BaCuPd2F8 (space group P-1) by r²SCAN+U -> max. atomic-sphere spin moment m_s 0.78 μB
CoZnGa (space group Pmmm) by DFT (r2SCAN) -> max. atomic-sphere spin moment m_s 1.05 μB
Cu2MgV2O8 (space group C2/m) by r²SCAN+U -> max. atomic-sphere spin moment m_s 0.72 μB, energy by which the best altermagnetic configuration is favored over the best non-altermagnetic one -7.2 meV per magnetic atom
Gd2HfO5 (space group C2/c) by DFT (r2SCAN) -> max. atomic-sphere spin moment m_s 6.82 μB, average spin splitting within 1 eV below the valence band maximum 0.033 eV, average spin splitting within 1 eV above the conduction band minimum 0.011 eV, energy by which the best altermagnetic configuration is favored over the best non-altermagnetic one 0.1 meV per magnetic atom
Ce2Rh3Si5 (space group Ibam) by DFT (r2SCAN) -> max. atomic-sphere spin moment m_s 0.70 μB, energy by which the best altermagnetic configuration is favored over the best non-altermagnetic one -8.7 meV per magnetic atom
MgFe4(PO4)4 (space group P-1) by r²SCAN+U -> max. atomic-sphere spin moment m_s 3.85 μB
Tl2NiGeO6 (space group C2/m) by r²SCAN+U -> max. atomic-sphere spin moment m_s 1.70 μB
Ca2Mn2O5 (space group Pbam) by r²SCAN+U -> max. atomic-sphere spin moment m_s 3.15 μB, energy by which the best altermagnetic configuration is favored over the best non-altermagnetic one -96 meV per magnetic atom
AgCoF4 (space group P21/c) by r²SCAN+U -> max. atomic-sphere spin moment m_s 3.03 μB, average spin splitting within 1 eV below the valence band maximum 0.048 eV, average spin splitting within 1 eV above the conduction band minimum 0.033 eV, energy by which the best altermagnetic configuration is favored over the best non-altermagnetic one 0.7 meV per magnetic atom
Ti3VS6 (space group R-3) by DFT (r2SCAN) -> max. atomic-sphere spin moment m_s 1.99 μB
CrPSe2S2 (space group C2/m) by r²SCAN+rVV10 -> max. atomic-sphere spin moment m_s 2.77 μB
Sr3YbRhO6 (space group R-3c) by DFT (r2SCAN) -> max. atomic-sphere spin moment m_s 0.84 μB
C7H4CoO2S (space group C2/c) by r²SCAN+rVV10 -> max. atomic-sphere spin moment m_s 2.31 μB, energy by which the best altermagnetic configuration is favored over the best non-altermagnetic one -1.5 meV per magnetic atom
Sr2MnWO6 (space group P21/c) by r²SCAN+U -> max. atomic-sphere spin moment m_s 4.20 μB, energy by which the best altermagnetic configuration is favored over the best non-altermagnetic one -2.6 meV per magnetic atom; vs observed: ordered moment 4.54 μB (for Mn, 2.4 K, neutron powder diffraction)
FrGdMnSe3 (space group Cmcm) by r²SCAN+rVV10 -> max. atomic-sphere spin moment m_s 6.99 μB, energy by which the best altermagnetic configuration is favored over the best non-altermagnetic one -15 meV per magnetic atom
GdZnGe (space group P63/mmc) by DFT (r2SCAN) -> max. atomic-sphere spin moment m_s 7.12 μB, energy by which the best altermagnetic configuration is favored over the best non-altermagnetic one -2.0 meV per magnetic atom
BaMn2Sb2 (space group I4/mmm) by r²SCAN+rVV10 -> max. atomic-sphere spin moment m_s 4.12 μB; vs observed: ordered moment 3.83 μB (tetragonal ThCr2Si2-type, single crystal, for Mn, 6 K, single-crystal neutron diffraction)
cubic Laves phase YbIr2 by DFT (r2SCAN) -> max. atomic-sphere spin moment m_s 0.43 μB
Sr3MnNb2O9 (space group P-3m1) by r²SCAN+U -> max. atomic-sphere spin moment m_s 4.14 μB
double perovskite NaLa2OsO6 by DFT (r2SCAN) -> max. atomic-sphere spin moment m_s 1.36 μB, energy by which the best altermagnetic configuration is favored over the best non-altermagnetic one -0.5 meV per magnetic atom
pyrochlore Cd2Re2O7 by DFT (r2SCAN) -> max. atomic-sphere spin moment m_s 0.90 μB, energy by which the best altermagnetic configuration is favored over the best non-altermagnetic one -86 meV per magnetic atom
MgCo2NiC (space group P4/mmm) by DFT (r2SCAN) -> max. atomic-sphere spin moment m_s 1.35 μB, average spin splitting within 1 eV below the valence band maximum 0.175 eV, average spin splitting within 1 eV above the conduction band minimum 0.32 eV, maximum current spin polarization 44 %, energy by which the best altermagnetic configuration is favored over the best non-altermagnetic one 27 meV per magnetic atom
Cr2GeC MAX phase by DFT (r2SCAN) -> max. atomic-sphere spin moment m_s 1.94 μB, energy by which the best altermagnetic configuration is favored over the best non-altermagnetic one -124 meV per magnetic atom
Sc5Cl8 (space group C2/m) by r²SCAN+rVV10 -> max. atomic-sphere spin moment m_s 0.32 μB
VPd6Zn5 (space group Cmmm) by DFT (r2SCAN) -> max. atomic-sphere spin moment m_s 2.12 μB
GdBiO4 (space group C2/c) by DFT (r2SCAN) -> max. atomic-sphere spin moment m_s 6.87 μB
Zr4Co2AsP (space group Pm) by DFT (r2SCAN) -> max. atomic-sphere spin moment m_s 1.13 μB
MoMnRh14 (space group P4/mmm) by DFT (r2SCAN) -> max. atomic-sphere spin moment m_s 3.78 μB
VSF3 (space group P21/c) by r²SCAN+U -> max. atomic-sphere spin moment m_s 1.37 μB, energy by which the best altermagnetic configuration is favored over the best non-altermagnetic one -11 meV per magnetic atom
K3BiNp2Se6 (space group C2/m) by r²SCAN+rVV10 -> max. atomic-sphere spin moment m_s 3.75 μB
NaMoCl6 (space group P42/m) by r²SCAN+U+rVV10 -> max. atomic-sphere spin moment m_s 0.77 μB, energy by which the best altermagnetic configuration is favored over the best non-altermagnetic one -3.8 meV per magnetic atom
Ti5MnIr6 (space group Immm) by DFT (r2SCAN) -> max. atomic-sphere spin moment m_s 3.82 μB